Task: estimate the PET-OMat-S (machine-learned potential) result for tetragonal Zn4MgS3Te2 [I-4m2, no. 119] (remark: without LO-TO splitting).
Answer: highest Γ-point phonon frequency 331 cm⁻¹

Q: What does PET-OMat-S (machine-learned potential) give for cubic PbCoFeCr [F-43m, no. 216]?
A: The lowest zone-center optical phonon frequency (negative if imaginary) is 170.4 cm⁻¹.

Q: What does r2SCAN+D3(BJ) give for rhombohedral Sb2Se2Te [R3m, no. 160] (-1.2% [1-100] uniaxial strain)?
A: The cell length a is 4.079 Å, the lattice parameter c is 29.66 Å, the D_calc is 6.118 g/cc, the average nearest-neighbor distance is 2.891 Å, the min. Te–1NN distance is 2.950 Å and the longest Te bond length in the first coordination shell is 2.954 Å.
As measured, unstrained Sb2Se2Te (R3m) has a = 4.112, c = 29.495 Å (diffraction).

Task: estimate the r²SCAN result for orthorhombic SnZnCuTi [Pmmm, no. 47] (remark: without LO-TO splitting).
Answer: highest Γ-point phonon frequency 286 cm⁻¹

Task: estimate the PET-OMat-S (machine-learned potential) result for TiV [Imma].
Answer: enthalpy of formation 0.0 eV per atom

Task: estimate the revTPSS result for trigonal VTiBr6 [P-31m, no. 162].
Answer: maximum local spin moment 2.187 μ_B

Q: What does BEEF-vdW give for hexagonal SnMg4C2Sb [P-6m2, no. 187]?
A: The enthalpy of formation is 0.3 eV per atom.

Task: estimate the HSE result for B2 PdCu [Pm-3m] (at 12 GPa).
Answer: cell volume per atom 13 Å^3/atom
Measurements on PdCu (Pm-3m) at ambient pressure find a volume of 13.34 Å³/atom (diffraction).

Q: What does r2SCAN+rVV10 give for monoclinic GaYI4 [C2/m, no. 12]?
A: The enthalpy of formation is -1.4 eV per atom.

Q: What does AM05 give for MgIn2 [Cmmm]?
A: The N(E) within ~0.4 eV of EF is 0.408 states/eV per atom.

Task: estimate the HSE06+BSE result for monoclinic gallium niobate [C2/m, no. 12].
Answer: Eb (lowest direct exciton) 1.025 eV, lowest dipole-allowed exciton energy 4.657 eV and n(589 nm) with excitonic effects 2.163

Q: What does HSE give for monoclinic SnHfGe2O8 [Cm, no. 8]?
A: The enthalpy of formation is -2.1 eV per atom.

Q: What does MN15-L give for TiO [P-62m] (+4.5% biaxial strain in the (0001) plane)?
A: The N(E) within ~0.2 eV of EF is 0.117 states/eV per atom.

Q: What does SevenNet-0 (machine-learned potential) give for trigonal KCsAsF6 [P3m1, no. 156]?
A: The bulk modulus is 14 GPa.

Q: What does r²SCAN give for trigonal CV2 [P-3m1, no. 164]?
A: The N(E) within ~0.4 eV of EF is 0.522 states/eV per atom.

Q: What does r2SCAN+SOC give for monoclinic PbSn2Ca3Se6 [C2/m, no. 12]?
A: The enthalpy of formation is -1.4 eV per atom.

Task: estimate the r2SCAN+D3(BJ) result for monoclinic ZnN6 [P21/c, no. 14] (-1.5% [010] uniaxial strain).
Answer: strain energy Es 0.232 meV per atom and uniaxial stress σ (positive in tension) -0.357 GPa

Q: What does HSE12s give for trigonal Zr2N [P-3m1, no. 164]?
A: The cell volume per atom is 16 Å^3/atom.

Task: estimate the PET-OMat-S (machine-learned potential) result for Ti3Cu4 [I4/mmm] (+1% biaxial strain in the (001) plane).
Answer: lowest zone-center optical phonon frequency (negative if imaginary) 109.6 cm⁻¹

Q: What does HSE give for trigonal Sn2TiSSe5 [P3m1, no. 156]?
A: The calculated smallest valence-to-conduction band gap at the same k-point is 0.930 eV.

Task: estimate the PET-OMAD-S (machine-learned potential) result for orthorhombic Ga3P2As [Pmm2, no. 25].
Answer: enthalpy of formation -0.4 eV per atom

Q: What does HSE06+D3(BJ) give for trigonal Zr4TiS3Se7 [P3m1, no. 156]?
A: The calculated smallest valence-to-conduction band gap at the same k-point is 0.847 eV.

Task: estimate the r²SCAN result for MgHg2ZnSe4 [R3m] (+0.8% uniaxial strain along [0001]).
Answer: calculated smallest valence-to-conduction band gap at the same k-point 0.429 eV

Task: estimate the MS2 result for NaSrBi [F-43m].
Answer: calculated smallest valence-to-conduction band gap at the same k-point 1.124 eV

Q: What does GGA-PBEsol give for K2Sb2STe2Se [P1]?
A: The S-wave velocity of the polycrystalline material is 1.209 km/s and the elastic-constant Debye temperature TD is 123.8 K.

Task: estimate the r2SCAN+D3(BJ) result for C3S2 [Cmce] (at 2 GPa).
Answer: cell volume per atom 18 Å^3/atom

Q: What does HSEsol give for trigonal In4NSb3 [P3m1, no. 156]?
A: The N(E) within ~0.2 eV of EF is 0.120 states/eV per atom.

Task: estimate the r²SCAN result for trigonal CuCd2Pt3 [P-3m1, no. 164].
Answer: ρλ along the c-axis 11.28 10⁻¹⁶ Ω m²

Task: estimate the HSE result for NbRh5 [Cmmm].
Answer: elastic-constant Debye temperature TD 499.8 K

Q: What does PET-MAD-S 1.6 (machine-learned potential) give for zincblende boron phosphide [F-43m, no. 216] ([110] axis strained by +2%, remaining dimensions unchanged)?
A: The strain energy Es is 5.671 meV per atom and the uniaxial stress σ (positive in tension) is 7.539 GPa.

Q: What does HSE give for rhombohedral GaAgPdCa [R3m, no. 160]?
A: The N(E) within ~0.2 eV of EF is 0.412 states/eV per atom and the average electron speed at the Fermi level is 8.444 10⁵ m/s.

Task: estimate the r²SCAN result for trigonal RuInNaH6 [P312, no. 149] (remark: doubtful).
Answer: harmonic average of the effective mass of holes over crystal directions 4.471 m₀